{"compound": "Mn₃Cd₂Te₅", "space_group": "R3m", "method": "PET-OMat-S (machine-learned potential)", "remark": "not the ground state", "mean atomic volume [A^3/atom]": 33.8}
{"compound": "Y4Bi2NbSbO14", "space_group": "C2/m", "method": "SevenNet-l3i5+D3(BJ) (machine-learned potential)", "mean atomic volume [A^3/atom]": 14.0}
{"compound": "cubic ZnIn2S4", "space_group": "Fd-3m", "method": "PBE+D3(BJ)", "mean atomic volume [A^3/atom]": 21.6, "experiment": "volume = 21.21 Å³/atom (diffraction)"}
{"compound": "Hf3SnSe8", "space_group": "P-3m1", "method": "DFT (LDA)", "mean atomic volume [A^3/atom]": 24.0}